DFT results

CuGa3P2Te2 (P-4m2, tetragonal) / PET-OMat-S+D3(BJ) (machine-learned potential) / bulk modulus B0: 67 GPa
Mg9InSn2 (P4/mmm, tetragonal) / DFT-HSE06 / DOS within ~0.4 eV of EF: 0.324 states/eV per atom
TiNbRu3Al (Amm2, orthorhombic) / BEEF-vdW / formation energy: -0.65 eV per atom
Ba4N2HI (R-3m, rhombohedral), +2.25% uniaxial strain along [0001] / DFT-HSE06 / calculated Eg: 2.07 eV
KCaBiI6 (P312) / DFT-r2SCAN / wavenumber of the lowest-lying optical phonon at the Brillouin zone centre (negative if imaginary): 19.10 cm⁻¹ / one-third of the trace of the high-frequency dielectric tensor: 3.851 / static refractive index n(0) averaged over directions: 1.962 / birefringence Δn (ne − no): -0.130
IrCd2 (Fm-3m, cubic) / DFT (LDA) (remark: without LO-TO splitting) / top zone-centre optical mode: 160 cm⁻¹
KBiF4 (I4_1/amd, tetragonal) / DFT-HSE06 / formation energy: -2.62 eV per atom
Hf3TiN3 (R3m, rhombohedral) / DFT-r2SCAN / atomic volume: 12.6 Å3/atom
NaInSeTe (I2_12_12_1, orthorhombic) / MN12-SX / calculated minimum direct band gap: 1.970 eV
BeHg4SSe4 (R3m, rhombohedral) / PET-OMat-S (machine-learned potential) / wavenumber of the lowest-lying optical phonon at the Brillouin zone centre (negative if imaginary): 18.03 cm⁻¹
LiZn2GaAl (F222, orthorhombic) / DFT-HSE06 / atomic volume: 17.9 Å3/atom
MgVCl6 (R-3, rhombohedral), on the lattice of MgCrCl6 / PBEsol+DMFT / highest long-lived on-site d-electron moment in the paramagnetic (PM) phase: 1.057 μ_B / max. instantaneous d moment: 1.692 μ_B
CdGa4P4Se (R3m, rhombohedral), +0.5% uniaxial strain along [0001] / DFT-r2SCAN / a-axis length: 3.902 angstrom / lattice constant c: 49.40 angstrom / theoretical density: 4.545 g/cc / mean nearest-neighbour distance: 2.395 angstrom / smallest first-neighbour distance of phosphorus: 2.374 angstrom / largest P–ligand distance in the first coordination shell: 2.500 angstrom
Ga4AlN5 (I-4m2) / DFT-r2SCAN / atomic volume: 11.2 Å3/atom
Y2S3 (P-3m1, trigonal) / HSE12 / wavenumber of the lowest-lying optical phonon at the Brillouin zone centre (negative if imaginary): 92.37 cm⁻¹
Sc2SiTe (R3m, rhombohedral) / PET-MAD-S 1.6 (machine-learned potential) / GH: 37.71 GPa / polycrystalline Young's modulus (Hill): 94.01 GPa / single-crystal elastic constant C11: 99.53 GPa / single-crystal elastic constant C12: 31.23 GPa / single-crystal elastic constant C13: 46.06 GPa / single-crystal elastic constant C33: 115.8 GPa
TaTiSi (I4/mmm) / DFT-PBEsol / formation energy: -0.63 eV per atom
MoRu5Si4 (P4/mmm) / DFT-r2SCAN / a-axis length: 2.885 angstrom / lattice constant c: 15.36 angstrom / theoretical density: 9.273 g/cc / mean nearest-neighbour distance: 2.501 angstrom
In5PAs4 (R3m, rhombohedral) / PET-OMAD-S+D3(BJ) (machine-learned potential) / atomic volume: 26.8 Å3/atom
CaIn2SnO6 (R3), +1.5% biaxial strain in the (10-10) plane / DFT-r2SCAN / strain energy per atom: 4.244 meV atom⁻¹ / mean in-plane stress (negative in compression): 3.453 GPa
L12 HfPt3, -2.25% biaxial strain in the (001) plane, other dimensions held / DFT-HSE06 (remark: without LO-TO splitting) / top zone-centre optical mode: 190 cm⁻¹
ilmenite MgSnO3 / r²SCAN+rVV10 / atomic volume: 11.2 Å3/atom
CaZnSiTe4 (I-4) / HLE17 / me*: 1.95 m₀
CaGe2Al2 (P4/nmm, tetragonal) / BEEF-vdW / DOS within ~0.2 eV of EF: 0.337 states/eV per atom
In3Ga2Al2As7 (R3m, rhombohedral) / DFT-r2SCAN / hole eff. mass (directional harmonic avg.): 0.115 m₀
Pb3CdS4 (C2/m) / PET-OMAD-S (machine-learned potential) / GH: 23.71 GPa / polycrystalline Young's modulus (Hill): 62.41 GPa / Voigt-Reuss-Hill Poisson ratio ν_VRH: 0.316 / longitudinal wave speed cL in a polycrystal: 3.449 km/s / transverse acoustic velocity vT in polycrystalline form: 1.788 km/s / Debye temperature from elastic wave velocities: 206.2 K
Ge6SiC (R3m, rhombohedral), +1% uniaxial strain along [0001] / HISS / calculated Eg: 0.00 eV
Rb2ZnSnTe4 (I-42m, tetragonal) / DFT-PBEsol (remark: doubtful) / one-third of the trace of the high-frequency dielectric tensor: 8.126 / static refractive index n(0) averaged over directions: 2.851
Mn6Se4TeS (Cm) / DFT (LDA) / calculated Eg: 0.00 eV
Hg2Zn3SSe4 (R3m, rhombohedral), +1.2% biaxial strain in the (11-20) plane / DFT-PBEsol / calculated Eg: 0.00 eV
cubic perovskite CsYbCl3 / DFT-PBEsol (remark: doubtful) / a-axis length: 5.292 angstrom / mean nearest-neighbour distance: 2.865 angstrom / smallest first-neighbour distance of cesium: 3.742 angstrom / largest Cs–ligand distance in the first coordination shell: 3.742 angstrom [observed: a = 5.437 Å]
fcc YH2 / DFT-PBEsol / electron-phonon coupling constant λ: 0.236 / electron mean free path (EMFP) at 300 K: 11.68 nm